{"compound": "RbMnBrCl₃", "space_group": "R3", "method": "r2SCAN", "V/N [Å³/atom]": 29.9}
{"compound": "RbLiMnI₄", "space_group": "I-4", "method": "r2SCAN+U", "V/N [Å³/atom]": 44.7}
{"compound": "As₂O₃ (arsenious oxide)", "space_group": "Fdd2", "method": "r2SCAN+D4", "V/N [Å³/atom]": 16.2, "experiment": "As2O3 (P21/c): volume = 15.41 Å³/atom (diffraction)"}
{"compound": "Cs₃EuAlTe₄", "space_group": "C2", "method": "PBE", "V/N [Å³/atom]": 51.9}
{"compound": "AgInS₂ (silver indium disulfide)", "space_group": "R32", "method": "PBE", "V/N [Å³/atom]": 31.3, "experiment": "AgInS2 (R-3m): volume = 19.76 Å³/atom (diffraction)"}
{"compound": "Ni₃PtAl₄", "space_group": "P4/mmm", "method": "r2SCAN", "V/N [Å³/atom]": 12.4}
{"compound": "Cu₄TiS₄", "space_group": "I-42m", "method": "r2SCAN", "V/N [Å³/atom]": 17.2}
{"compound": "AgZn2InTe4", "space_group": "I-42m", "method": "r2SCAN", "V/N [Å³/atom]": 31.2}
{"compound": "Li₂LaPd₂As₂", "space_group": "R-3m", "method": "r2SCAN", "V/N [Å³/atom]": 18.1}
{"compound": "Rb₂SrF₄", "space_group": "Cmce", "method": "r2SCAN", "V/N [Å³/atom]": 22.0}
{"compound": "NiFe₃O₅F", "space_group": "C2", "method": "r2SCAN+U", "V/N [Å³/atom]": 10.3}
{"compound": "ReFe3B2", "space_group": "P6/mmm", "method": "PBE", "V/N [Å³/atom]": 9.6}
{"compound": "EuMnO₃ (europium manganite)", "space_group": "Pnma", "method": "PBE", "V/N [Å³/atom]": 11.4, "experiment": "volume = 11.67 Å³/atom (diffraction)"}
{"compound": "SnS (stannous sulfide)", "space_group": "Cmmm", "method": "PBE", "V/N [Å³/atom]": 23.0, "experiment": "SnS (Pnma): volume = 24.54 Å³/atom (diffraction)"}
{"compound": "scheelite-type sodium gadolinium double tungstate", "space_group": "I-4", "method": "r2SCAN", "V/N [Å³/atom]": 12.9}
{"compound": "Rh₂CdIn", "space_group": "Fm-3m", "method": "r2SCAN", "V/N [Å³/atom]": 16.3}
{"compound": "PbMgO3", "space_group": "R-3", "method": "r2SCAN", "V/N [Å³/atom]": 12.2}
{"compound": "Y₂Hf₅O₁₃", "space_group": "P1", "method": "PBE", "V/N [Å³/atom]": 12.2}
{"compound": "ScTiNi2Ga2", "space_group": "P63/mmc", "method": "r2SCAN", "V/N [Å³/atom]": 14.8}
{"compound": "KHgP", "space_group": "P-6m2", "method": "HSEsol", "V/N [Å³/atom]": 27.3}
{"compound": "Hf2OsPtSb2", "space_group": "I-42d", "method": "rev-vdW-DF2", "V/N [Å³/atom]": 21.2}
{"compound": "NaMnTiF₆", "space_group": "P321", "method": "r2SCAN", "V/N [Å³/atom]": 12.9}
{"compound": "SiH₂IF", "space_group": "P2₁/m", "method": "r2SCAN+D4", "V/N [Å³/atom]": 20.1}
{"compound": "BaNi₂Ru₂B₄", "space_group": "P-4", "method": "PBE", "V/N [Å³/atom]": 12.4}